Crystal & measured & Functional & Mean atomic volume [Å³ per atom] \\
\hline
3R-InAgO₂ & volume = 14.63 Å³/atom (diffraction) & MACE-MPA-0 (machine-learned potential) & 15.6 \\